Calculated properties

At the r²SCAN level, hexagonal K3Sb shows an atomic volume of 43.0 Å³ per atom. When K3Sb (P63/mmc) is measured, the volume is 42.02 Å³/atom (diffraction). At the r²SCAN level, Nb4CrSi3 (I4/mcm, no. 140) shows an atomic volume of 15.3 Å³ per atom. At the r²SCAN level, Ag2SiS3 (P2_1/c, no. 14) shows an atomic volume of 21.5 Å³ per atom. At the optB86b-vdW level, YAlC (Cmcm, no. 63) shows an atomic volume of 16.2 Å³ per atom. According to r2SCAN+rVV10, RuPS (P2_13, no. 198) has an atomic volume of 15.3 Å³ per atom. According to r2SCAN+rVV10, ordered CdTe0.2Se0.8 (I-4, no. 82) has an atomic volume of 29.5 Å³ per atom. According to r²SCAN, Ta3Ni4 (I4/mmm, no. 139) has an atomic volume of 13.7 Å³ per atom. According to r2SCAN+rVV10, La3N2Cl3 (Cmmm, no. 65) has an atomic volume of 24.0 Å³ per atom. At the r2SCAN+U level, Ba2Cu2NbF12 (P-1) shows an atomic volume of 14.0 Å³ per atom. At the r²SCAN level, NbFeB2 (Pnma, no. 62) shows an atomic volume of 9.8 Å³ per atom. According to r2SCAN+rVV10, chalcopyrite MgSiAs2 (I-42d) (no spin) has an atomic volume of 23.1 Å³ per atom. According to r2SCAN+rVV10, Sr2TeF2 (I4/mmm, no. 139) has an atomic volume of 22.4 Å³ per atom. According to r²SCAN, TiSn2 (Fddd) has an atomic volume of 22.4 Å³ per atom. According to r²SCAN, Ba3Si4P6 (P2_1/m, no. 11) has an atomic volume of 24.4 Å³ per atom. In experiments on it, the volume is 23.99 Å³/atom (diffraction). According to r2SCAN+rVV10, Zn2SiTe4 (I-42m, no. 121) has an atomic volume of 29.8 Å³ per atom. According to r2SCAN+U, K2FeO4 (Pnma, no. 62) has an atomic volume of 16.2 Å³ per atom. At the r²SCAN level, FeSb2O6 (P42/mnm) shows an atomic volume of 11.5 Å³ per atom. At the r²SCAN level, In2GeTe (I-42d, no. 122) shows an atomic volume of 32.7 Å³ per atom. According to r²SCAN, KAuO2 (Pmmm, no. 47) has an atomic volume of 15.9 Å³ per atom. In the lab, it shows a volume of 15.75 Å³/atom (diffraction). At the HSE level, AgBC4N4 (P-43m, no. 215) shows an atomic volume of 19.4 Å³ per atom. According to r²SCAN, Sm3FeAlS7 (P6_3, no. 173) has an atomic volume of 21.3 Å³ per atom. At the r²SCAN level, PtAu2 (P-3m1, no. 164) shows an atomic volume of 16.7 Å³ per atom. According to r²SCAN, Hf2NiGa3 (Cm, no. 8) has an atomic volume of 16.1 Å³ per atom. At the r2SCAN+U level, Fe2TiO4 (C2/c) shows an atomic volume of 11.2 Å³ per atom. When Fe2TiO4 (Fd-3m) is measured, the volume is 11.14 Å³/atom (diffraction).